DFT results

PBEsol gives LiBGeO<sub>4</sub> (No. 82) (at p = 3 GPa) a volume per atom of 9.7 Å³ per atom. In the lab, LiBGeO4 (I-4) at ambient pressure shows a volume of 9.99 Å³/atom (diffraction).
PET-OMAD-S (machine-learned potential) predicts that sulvanite copper niobium selenide (No. 215) has a volume per atom of 21.8 Å³ per atom.
HSE06@PBE gives Rb3NbO8 (I-42m) a calculated band gap of 5.16 eV.
Stillinger-Weber (force field) gives cadmium telluride (remark: without LO-TO splitting) a top zone-centre optical mode of 170 cm^-1. Measurements on CdTe (F-43m) find a highest zone-centre phonon of 141 cm⁻¹ (Raman scattering).
PBEsol predicts that the hafnium tantalum nitride HfTaN<sub>2</sub> (No. 187) has a ΔE<sub>f</sub> of -1.54 eV atom⁻¹.
LDA gives AlB2N2P (I-4m2) (-1.2% uniaxial strain along [100]) a directional harmonic mean hole mass ⟨1/m<sub>h</sub>*⟩⁻¹ of 0.357 mₑ, a strain-induced change in total energy of 1.901 meV atom⁻¹ and a stress along the uniaxial loading direction (positive for tension) of -5.438 GPa.
PBEsol predicts that cesium auride (No. 221) (biaxially strained by +1% in the (001) plane) has a calculated band gap of 0.78 eV. In experiments on unstrained CsAu (Pm-3m), the optical gap is 2.6 eV (optical absorption).
PBEsol gives anti-CdI2-type tantalum hemicarbide (remark: without LO-TO splitting) a top zone-centre optical mode of 669 cm^-1.
PBEsol predicts that Na<sub>8</sub>S<sub>3</sub>O (No. 221) (remark: doubtful) has a directional harmonic mean hole mass ⟨1/m<sub>h</sub>*⟩⁻¹ of 1.059 mₑ.
PET-OMAD-S (machine-learned potential) predicts that L12 Pt<sub>3</sub>Ag (remark: without LO-TO splitting) has a top zone-centre optical mode of 202 cm^-1.
PBEsol gives akimotoite (magnesium metasilicate) (No. 148) (at p = 9 GPa) a Hill-averaged shear modulus G<sub>H</sub> of 140.1 GPa, a Hill-averaged Young's modulus of 352.3 GPa, an elastic stiffness coefficient c<sub>11</sub> of 489.1 GPa, an elastic stiffness coefficient c<sub>12</sub> of 176.5 GPa and an elastic stiffness coefficient c<sub>13</sub> of 115.9 GPa. As measured, MgSiO3 (ilmenite, R-3) at ambient pressure has a shear modulus of 132 GPa (298 K, Voigt-Reuss-Hill average), a C11 of 472 GPa (single crystal), a C12 of 168 GPa (single crystal) and a C13 of 70 GPa (single crystal). As measured, MgSiO3 (phase not stated) at ambient pressure has a Young's modulus of 90 GPa (ceramic).
PBEsol gives the aluminum niobium carbide AlNbC (No. 160) a ΔE<sub>f</sub> of -0.28 eV atom⁻¹.
LDA predicts that the strontium calcium zinc nitride SrCaZnN<sub>2</sub> (No. 63) has a ΔE<sub>f</sub> of -0.87 eV atom⁻¹.
PBEsol+D3 predicts that zinc-blende aluminium phosphide (at p = 2 GPa) has a volume per atom of 19.8 Å³ per atom.
PBE predicts that Zr<sub>2</sub>As<sub>2</sub>S (No. 164) has a ΔE<sub>f</sub> of -0.86 eV atom⁻¹.
PBEsol predicts that AlBN2 (Cm) has an effective mass of electrons of 0.71 mₑ.